When TiWN2 [P3m1] is calculated with DFT-PBEsol, the volume is 11.6 Å³/atom.

We ran DFT-PBEsol on cubic ordered Sn0.125Si0.375Ge0.5 [P-43m] (biaxially strained by -0.75% in the (111) plane) and found that its volume is 22.7 Å³/atom.

When trigonal ordered Al0.5In0.5GaO3 [P-3m1] (biaxially strained by -0.5% in the (0001) plane) is calculated with PET-MAD-S 1.6 (machine-learned potential), the volume is 10.6 Å³/atom.

When hcp niobium is calculated with DFT (LDA), the volume is 17.5 Å³/atom. As measured, Nb (Im-3m) has a volume of 18.07 Å³/atom (diffraction).

When CsAsF6 [R-3] is calculated with DFT-r2SCAN, the volume is 17.0 Å³/atom.

When BaLa3Sb3S [P-6m2] (at 6 GPa) is calculated with PET-OMat-S (machine-learned potential), the volume is 35.4 Å³/atom.

When CdZnTe2 [R3m] (-1.5% biaxial strain in the (0001) plane) is calculated with DFT-PBEsol, the volume is 31.0 Å³/atom.

We ran DFT-PBEsol on orthorhombic Zr2ScLuO7 [Imma] and found that its volume is 12.2 Å³/atom.

When tetragonal ordered ZnS0.25Se0.5Te0.25 [I-4] is calculated with Stillinger-Weber (force field), the volume is 23.5 Å³/atom.

When cubic ordered Hf0.25Zr0.75C [Pm-3m] is calculated with AM05, the volume is 12.6 Å³/atom.

When MgSi2O4 [Imma] is calculated with MACE-MPA-0 (machine-learned potential), the volume is 10.9 Å³/atom.

When tetragonal InSc2YN4 [P4/mmm] is calculated with DFT-PBE, the volume is 12.8 Å³/atom.

When tetragonal PtK2F4 [I4/mmm] is calculated with MACE-MPA-0 (machine-learned potential), the volume is 19.2 Å³/atom.

We ran rev-vdW-DF2 on trigonal GePbCSn [P3m1] (at p = 1 GPa) and found that its volume is 22.6 Å³/atom.

When B3 hafnium nitride is calculated with DFT (LDA), the volume is 14.1 Å³/atom. In the lab, HfN (Fm-3m) shows a volume of 11.53 Å³/atom (diffraction).

We ran DFT-PBE on orthorhombic SnHfS4 [Imma] (biaxially strained by -1.5% in the (010) plane) and found that its volume is 23.6 Å³/atom.